Q: What does PBE+D3(BJ) give for GeSe4Sn (space group P2/m, monoclinic)?
A: The average volume per atom is 23.8 Å³ per atom.

Q: What does PBEsol give for gamma-N5P3?
A: The average volume per atom is 9.3 Å³ per atom.
As measured, N5P3 (Imm2) has a volume of 9.25 Å³/atom (diffraction).

Task: estimate the MACE-MPA-0 (machine-learned potential) result for VNbO4 (space group Imm2).
Answer: average volume per atom 19.0 Å³ per atom

Task: estimate the PBE result for NiSi2Ti (space group Pmn21, orthorhombic).
Answer: average volume per atom 13.1 Å³ per atom

Q: What does PBEsol give for 4H-Ge?
A: The average volume per atom is 23.0 Å³ per atom.
In the lab, Ge (Fd-3m) shows a volume of 22.63 Å³/atom (298 K, diffraction).

Task: estimate the PET-OMat-S (machine-learned potential) result for Na2LiBi3S6 (space group C2/m).
Answer: average volume per atom 23.6 Å³ per atom

Q: What does PET-OMAD-S (machine-learned potential) give for AgCl6Cs2In double perovskite?
A: The average volume per atom is 28.0 Å³ per atom.
Measurements on it find a volume of 28.68 Å³/atom (213 K, diffraction).

Q: What does WC give for AlGaN2 (space group P3m1, trigonal)?
A: The average volume per atom is 11.0 Å³ per atom.

Task: estimate the PBE+D3(BJ) result for 1T-Te2Ti.
Answer: average volume per atom 25.2 Å³ per atom
In the lab, it shows a volume of 26.76 Å³/atom (diffraction).

Task: estimate the PET-MAD-S 1.6 (machine-learned potential) result for ClIn (space group Cmcm, orthorhombic).
Answer: average volume per atom 29.2 Å³ per atom
Measurements on ClIn (P213) find a volume of 29.56 Å³/atom (diffraction).

Task: estimate the PBEsol result for Hg2Mg3S2Te3 (space group Cm).
Answer: average volume per atom 29.7 Å³ per atom

Task: estimate the GFN1-xTB (tight binding) result for Ge3Si5 (space group P-43m, cubic).
Answer: average volume per atom 22.8 Å³ per atom

Q: What does r2SCAN give for SiGe2N4 (space group P21/m)?
A: The average volume per atom is 11.7 Å³ per atom.

Task: estimate the optB88-vdW result for Cd3PbSe4 (space group Pm-3m, cubic).
Answer: average volume per atom 25.7 Å³ per atom

Q: What does r2SCAN+D3(BJ)-ATM give for GeN4Si2 (space group Imma, orthorhombic)?
A: The average volume per atom is 8.7 Å³ per atom.

Q: What does PW91 give for Cd2Cs3F9Pb (space group P-3m1, trigonal)?
A: The average volume per atom is 20.2 Å³ per atom.

Task: estimate the PBEsol result for CdSe4Zn3 (space group P-43m, cubic).
Answer: average volume per atom 23.7 Å³ per atom

Task: estimate the r2SCAN result for Nb3C2 (space group P4/mbm).
Answer: average volume per atom 12.1 Å³ per atom

Q: What does PBEsol give for CuMn2Sn (space group Ama2, orthorhombic)?
A: The average volume per atom is 13.7 Å³ per atom.

Q: What does PET-OMat-S (machine-learned potential) give for Al2Cu (space group P-3m1, trigonal)?
A: The average volume per atom is 14.7 Å³ per atom.
In experiments on Al2Cu (I4/mcm), the volume is 14.96 Å³/atom (diffraction).

Task: estimate the PBE result for GeNi2Si (space group Pmc21, orthorhombic).
Answer: average volume per atom 13.0 Å³ per atom

Q: What does PBEsol give for In3GaN3As (space group Amm2)?
A: The average volume per atom is 17.1 Å³ per atom.

Q: What does PET-OMat-S (machine-learned potential) give for CHfNNb (space group P4/mmm, tetragonal)?
A: The average volume per atom is 11.7 Å³ per atom.

Q: What does PET-OMAD-S (machine-learned potential) give for Na4MgInPb2 (space group P-6m2)?
A: The average volume per atom is 29.2 Å³ per atom.